Crystal; Space group; Method; Remark; Energy of formation [eV/atom]; observed
Hf2Se3S; Cm; PBE+D3(BJ); -; -1.43; -
wurtzite aluminum nitride; P63mc; GGA-PBEsol; doubtful: it includes the strain energy of another functional's geometry; -1.49; formation enthalpy = -318 kJ/mol (298 K, Kubaschewski thermochemical tables)
Ru2LaAs2; I4/mmm; GGA-PBE; doubtful: it includes the strain energy of another functional's geometry; -0.74; -
PtRu; Pmn21; PET-OMat-S (machine-learned potential); -; 0.04; -
GaPtLa; P-62m; rev-vdW-DF2; doubtful: it includes the strain energy of another functional's geometry; -1.00; -
zinc-blende tin carbide; -; DFT-LDA; doubtful: it includes the strain energy of another functional's geometry; 0.79; -
BiCdS2Br; C2/m; DFT-LDA; doubtful: it includes the strain energy of another functional's geometry; -0.70; -
LaSbTe; P4/nmm; GGA-PBEsol; -; -1.30; -
SnHgN2; R3m; GGA-PBEsol; -; 0.58; -
TiGeO4; P21/c; SCAN; -; -2.59; -
NiTiGe2; Pmn21; GGA-PBEsol; -; -0.40; -
CdCoSb4; P21/c; SevenNet-l3i5 (machine-learned potential); -; -0.07; -